{"formula": "GaVO4", "sg": "No. 26", "case": "-3% biaxial strain parallel to (001)", "xc": "PBEsol", "computed band gap [eV]": 1.48}
{"formula": "MnLi", "sg": "No. 221", "case": "at the lattice parameters of MnV", "xc": "PBE", "density of states within about 0.2 eV of the Fermi energy [states/eV per atom]": 0.919, "mean Fermi speed [10⁵ m/s]": 2.689, "spin polarization near the Fermi level [%]": -65.65, "highest spin moment of any atom [Bohr magnetons]": 3.231}
{"formula": "Ba2YCu5S6", "sg": "C2/m", "case": "+0.75% biaxial strain in the (100) plane", "xc": "PBE", "directionally averaged hole effective mass (harmonic mean) [m_e]": 0.777, "energy relative to the unstrained structure [meV per atom]": 0.713, "mean biaxial stress (tension positive) [GPa]": 0.836}
{"formula": "Mg2CdZnS4", "sg": "I-42m", "case": "-2.4% biaxial strain in the (001) plane", "xc": "HSE06@PBE", "computed minimum direct energy gap [eV]": 3.302}
{"formula": "TaVO5", "sg": "No. 11", "case": "-1% axial strain in the [100] direction", "expt.": "unstrained TaVO5 (Pnma): volume = 16.19 Å³/atom (diffraction)", "xc": "PET-OMat-S (machine-learned potential)", "volume per atom [Å³ per atom]": 13.2}
{"formula": "InTaO4", "sg": "No. 36", "case": "at the lattice parameters of TlTaO4", "xc": "HSE06@PBE", "computed band gap [eV]": 2.93}
{"formula": "Bi2Sb2SeTe5", "case": "2D sheet, uniaxial strain εxx = +3%, x ∥ shortest lattice vector", "xc": "PBEsol", "a-axis lattice constant [Å]": 4.368, "cell length b [Å]": 7.297, "mean nearest-neighbour (NN) spacing [Å]": 3.006, "geometric thickness (center to center of the outermost atoms) [Å]": 7.374, "minimum first-shell distance around Se [Å]": 3.049, "maximum first-shell bond length around selenium [Å]": 3.094}
{"formula": "BaMgTe2O7", "sg": "No. 40", "xc": "r2SCAN", "computed band gap [eV]": 2.71}